First-principles data

[r2SCAN] ZB GaN containing 8.33% beryllium and 8.33% hafnium (cation basis), fully relaxed, single Ga40Be4Hf4N48 SQS (remark: not checked against measurements): a-axis length = 4.497 Å
[r2SCAN] (Be, Ti)-codoped w-AlN with Be on 4.17% and Ti on 4.17% of cation sites, fully relaxed, single Al44Be2Ti2N48 SQS (remark: not checked against measurements): a-axis length = 3.108 Å, unit-cell edge c = 4.962 Å
[LDA] Ca-doped Sr4Ti3O10 (Ruddlesden-Popper phase, 2 Sr replaced per 2 formula units), lowest arrangement found, stress-free, space group Pc, the ideal Ruddlesden-Popper cell's axes a ≤ b (remark: not checked against measurements; the Ruddlesden-Popper cell can't hold tilts that may lower it): unit-cell dimension a = 3.851 Å, b lattice parameter = 3.851 Å, cell parameter along the c axis = 27.264 Å, V per formula unit = 202.11 Å3, mean octahedron–anion–octahedron bond angle = 169.3 deg, maximum deviation of the cell angles from 90° = 0.4 deg
[r2SCAN] MoCo2B4 in Immm: unit cell dimension a = 3.0121 Å, b-axis lattice constant = 3.0446 Å, unit-cell edge length c = 12.3658 Å; vs measured: a = 3.018, b = 3.079, c = 12.57 Å (diffraction, on the paper's own axes)
[r2SCAN] vacancy-compensated Sc-doped zinc-blende ZnO (Sc on 8.33% and vacancies on 4.17% of cation sites), fully relaxed, single Zn42Sc4O48 SQS: a-axis length = 4.556 Å
[LDA] perovskite SrZrO3 with 1 Zr replaced by Nb and 1 O by N in a supercell of 8 formula units, stress-free P1 cell, most stable ordering found, pseudocubic frame with a ≤ b ≤ c (remark: not checked against measurements): unit-cell dimension a = 4.032 Å, b lattice parameter = 4.042 Å, cell parameter along the c axis = 4.070 Å, V per formula unit = 66.33 Å3, mean octahedron–anion–octahedron bond angle = 155.0 deg, maximum deviation of the cell angles from 90° = 0.5 deg
[PBEsol] (Be, Hf)-codoped w-GaN with Be on 4.17% and Hf on 4.17% of cation sites, fully relaxed, single Ga44Be2Hf2N48 SQS (remark: not checked against measurements): a-axis length = 3.184 Å, unit-cell edge c = 5.173 Å
[r²SCAN+rVV10] ZB AlN containing 4.17% gallium and 4.17% lutetium (cation basis), fully relaxed, single Al44Ga2Lu2N48 SQS (remark: not checked against measurements): a-axis length = 4.401 Å
[r²SCAN+rVV10] calcium-doped ZnO, hexagonal BN-like polymorph with planarity enforced, 25% cation-site doping, on a wurtzite-phase (0001) template at +2% epitaxial strain, single quasirandom Zn36Ca12O48 supercell (remark: not checked against measurements): a-axis length = 3.438 Å, unit-cell edge c = 4.711 Å
[r²SCAN+rVV10] rock-salt ZnO with 2.08% Hf substitution and 2.08% compensating cation vacancies (both per cation site), fully relaxed, single Zn46HfO48 SQS (remark: not checked against measurements): a-axis length = 4.262 Å
[LDA] layered hexagonal (held flat) AlN with Hf on 6.25% of the cation sites and compensating vacancies on 2.08% of the cation sites, clamped to the wurtzite phase's (0001) plane at -1% biaxial strain, one quasi-random Al44Hf3N48 cell (remark: not checked against measurements): a-axis length = 3.091 Å, unit-cell edge c = 4.489 Å
[r²SCAN+rVV10] Sr,W-codoped polar orthorhombic Hf0.5Zr0.5O2 (Pca2₁) with 3.12% Sr and 3.12% W on the cation sites, fully relaxed, single Hf15Zr15SrWO64 SQS (remark: not checked against measurements): a-axis length = 5.264 Å, unit-cell parameter b = 5.054 Å, unit-cell edge c = 5.080 Å
[LDA] zinc blende Al0.67Sc0.33N with Zn on 8.33% of the cation sites and Hf on 8.33% of the cation sites, stress-free, one quasi-random Al24Sc16Hf4Zn4N48 cell (remark: not checked against measurements): a-axis length = 4.555 Å